Simulation summary

| Crystal | Space group | Case | Functional | Remark | Volume per atom [Å3/atom] | measured |
|---|---|---|---|---|---|---|
| strontium gallium arsenide (Sr3Ga2As4) | C2/c | +0.8% (100) biaxial strain | PET-OMAD-S+D3(BJ) (machine-learned potential) | - | 25.5 | - |
| RbKC2O2 | Cmcm | -1.5% uniaxial strain along [010] | r2SCAN meta-GGA | - | 17.3 | - |
| copper gold sulfide (Cu3AuS2) | R32 | +3% strain applied along the [0001] axis | DFT (PBEsol) | - | 18.5 | - |
| MgLi2SiS4 | I-42m | - | DFT-LDA | - | 19.1 | - |
| TiNi4Au | F-43m | at 5 GPa | optB88-vdW | - | 12.2 | - |
| Nb3Ru5Ir4 intermetallic | Pmmm | - | DFT (PBEsol) | - | 14.4 | - |
| Ba2PtO2F2 | I4/mmm | -1.2% (110) biaxial strain | DFT (PBEsol) | - | 16.7 | - |
| ordered Cd0.25Zn0.75S | I-42m | - | PET-OMat-S (machine-learned potential) | - | 21.6 | - |
| tungsten gallium chloride (WGaCl6) | F-43m | - | r2SCAN meta-GGA | - | 28.1 | - |
| AuSn2Bi intermetallic | R-3m | - | TM | doubtful: it relaxed to a cell whose proportions differ from the given one's by over 8% | 25.6 | - |
| Hf3Co3GeSi2 | P-6 | - | r2SCAN meta-GGA | - | 14.4 | - |
| gallium nitride (GaN) | P42/mnm | - | DFT (PBEsol) | - | 11.9 | GaN (P63mc): volume = 11.52 Å³/atom (diffraction) |
| VS2 | Pa-3 | - | rev-vdW-DF2 | - | 16.6 | - |
| Pt2Al intermetallic | Pnma | +0.5% (100) biaxial strain | PET-OMat-S (machine-learned potential) | - | 15.0 | - |
| CoNiCu3 | Imm2 | at 10 GPa | EAM (force field) | - | 10.8 | - |
| Sc2AgZn intermetallic | Cmcm | - | PET-OMat-S (machine-learned potential) | - | 19.6 | - |
| Nb10Pb7 intermetallic | P-31m | - | DFT (PBEsol) | - | 20.6 | - |
| C6H8P2O4S | P21/m | - | r2SCAN+D4 | - | 12.9 | - |
| C4H12Si | Pnma | - | HSE06+D3 | - | 9.3 | - |
| silver gold antimonide (Ag2AuSb4) | C2/m | - | MS-PBEl | - | 24.4 | - |
| Fe6GaTl intermetallic | P4/mmm | - | DFT-LDA | - | 12.2 | - |
| vanadium iridium nitride (V3IrN) | Pm-3m | - | PET-OMat-S (machine-learned potential) | - | 12.0 | - |
| Zr3Nb3Ge2Si | P-62m | - | DFT (PBEsol) | - | 18.0 | - |
| HfZr2Rh3 intermetallic | Immm | -1% (001) biaxial strain | OFR2 | - | 17.4 | - |
| ordered Sn0.75Si0.25 | Imm2 | at a pressure of 1 GPa | GFN1-xTB (tight binding) | doubtful: this method may have relaxed the cell to another structure than the given one | 28.7 | - |
| Ag9Cu intermetallic | C2/m | - | GFN1-xTB (tight binding) | - | 18.5 | - |
| Li3SbS3 | R-3 | -1% (0001) biaxial strain | DFT (PBEsol) | - | 19.5 | - |
| beta-Ga2Se3 | Cc | -1% uniaxial strain along [001] | r2SCAN meta-GGA | - | 25.0 | unstrained Ga2Se3 (Cc): volume = 24.56 Å³/atom (diffraction) |
| BaSiO3 | R-3m | -1.5% biaxial strain in the (0001) plane | r2SCAN meta-GGA | - | 11.5 | - |
| LiH3O2 | C2/m | -1.5% (001) biaxial strain | PET-OMat-S+D3(BJ) (machine-learned potential) | - | 7.3 | unstrained LiH3O2 (C2/m): volume = 7.59 Å³/atom (diffraction) |
| V3WCN2 | Imm2 | - | r2SCAN meta-GGA | - | 10.0 | - |
| BiGe6As | R3m | - | DFT (PBEsol) | - | 20.8 | - |